- La2S2Te in I4/mmm, tetragonal: PBEsol formation energy per atom -1.8 eV per atom
- Sn2Mn3 in Pnma, orthorhombic: PBEsol density of electronic states g(E) within roughly 0.4 eV on either side of the Fermi level 0.933 states/eV per atom, spin polarization around the Fermi energy -8.02 %, largest on-site spin moment 2.398 μ_B [experiment: ordered moment 3 μB (powder, for Mn, neutron diffraction at low temperature)]
- Se in C2221, +1% uniaxial strain along [100]: CAM-B3LYP calculated VBM–CBM gap 4.4 eV [experiment: unstrained Se (trigonal): band gap 1.8 eV (300 K, direct)]
- MgHgSi2As4 in Aem2: HSE06 calculated VBM–CBM gap 0.8 eV
- RuCoGe2Si2 in R-3m: PBEsol density of electronic states g(E) within roughly 0.2 eV on either side of the Fermi level 0.369 states/eV per atom
- Ni2SiO4 in Fd-3m, -0.5% uniaxial strain along [111]: PBEsol CBM effective mass 0.96 m_e
- Ga3In3Se4Te2, 2D form: PBE0@PBE (remark: doubtful) ionization potential 6.3 eV
- CdCu2SrSb2 in P-3m1, trigonal: r2SCAN+SOC density of electronic states g(E) within roughly 0.2 eV on either side of the Fermi level 0.127 states/eV per atom
- Bi2Te3-type In2Te3, at 0.5 GPa: r2SCAN+D3(BJ) atomic volume 30 Å³/atom [experiment: In2Te3 (F-43m) at ambient pressure: volume 35.18 Å³/atom (diffraction)]
- CsCl3 in R-3m, rhombohedral: r²SCAN CBM effective mass 2.42 m_e
- Ag4Au3Sr2 in Fmmm, orthorhombic, on the lattice of Sr2Pd3Ag4: HSE12 calculated VBM–CBM gap 0.0 eV
- Mg2CdS2Te in Cmc21, +4.5% biaxial strain in the (001) plane: PBEsol atomic volume 27 Å³/atom
- Co4Zr3Si4 in Immm, orthorhombic: r²SCAN calculated VBM–CBM gap 0.0 eV
- HfGeO4 in Pc: PBEsol mean distance between the germanium site and the 7 closest atoms 2.091 Å
- FeMnYGe2 in I-4m2, tetragonal, -0.75% biaxial strain in the (001) plane: PBEsol atomic volume 16 Å³/atom
- Sn2Ca4S3O5 in Pm, monoclinic, -0.5% biaxial strain in the (001) plane: r²SCAN atomic volume 17 Å³/atom
- HT-PtTiGe: PET-OMat-S (machine-learned potential) incompressibility 168 GPa
- AgPtK5O2 in P4/mmm, tetragonal: AM05 formation energy per atom -0.7 eV per atom
- GaCo3Ru2 in Cmmm, orthorhombic, on the lattice of Fe2Co3Ga: r²SCAN density of electronic states g(E) within roughly 0.2 eV on either side of the Fermi level 0.804 states/eV per atom, spin polarization around the Fermi energy -9.08 %, largest on-site spin moment 1.428 μ_B
- CuSr2P2O8 in C2/m, monoclinic: PBEsol0 net spin moment 0.1 μ_B/atom
- LaIn5Sr4 in P4/mmm, tetragonal: optB88-vdW density of electronic states g(E) within roughly 0.2 eV on either side of the Fermi level 0.622 states/eV per atom
- Ni2Cu2LiLa in P-3m1, trigonal, +2% biaxial strain in the (10-10) plane: LDA density of electronic states g(E) within roughly 0.2 eV on either side of the Fermi level 0.553 states/eV per atom
- GaInCu2S4 in I-42m, tetragonal, at 3 GPa: HSE06 calculated VBM–CBM gap 1.6 eV
- CuCsBr3 in P63/mmc, hexagonal: PBEsol net spin moment 0.1 μ_B/atom
- Co4MnGe6 in I-42m, tetragonal: PBEsol density of electronic states g(E) within roughly 0.4 eV on either side of the Fermi level 0.425 states/eV per atom, spin polarization around the Fermi energy -17.46 %, Hill-averaged shear modulus GH 75.24 GPa, modulus of elasticity (Hill average) 193.3 GPa, elastic modulus C11 266.2 GPa, elastic modulus C12 79.88 GPa
- BiRb2CsO4 in I-42m, tetragonal: vdW-DF-cx CBM effective mass 0.69 m_e
- IrBa2C6 in Fm-3m, cubic: MS-PBEl atomic volume 14 Å³/atom
- 8H-SiC, +1.8% shear strain between [11-20] and [1-100]: evGW0@r2SCAN calculated VBM–CBM gap 2.5 eV [experiment: unstrained SiC (8H, P63mc): band gap 2.86 eV (indirect, exciton gap)]
- MgZrZn in P4/nmm, +4.5% shear strain between [100] and [001]: BLYP calculated VBM–CBM gap 0.0 eV
- CdPd2MgSr in I-4m2, tetragonal: r2SCAN+SOC formation energy per atom -0.6 eV per atom
- Mo2CaBaO8 in I-4, tetragonal: LDA (remark: doubtful) harmonic mean of the directional hole effective masses 2.491 m_e
- fcc Ar in Fm-3m, cubic, at 2 GPa: DD-r2SCANH calculated VBM–CBM gap 14.1 eV [experiment: Ar (Fm-3m) at ambient pressure: band gap 14.2 eV (exciton series limit in absorption and reflection)]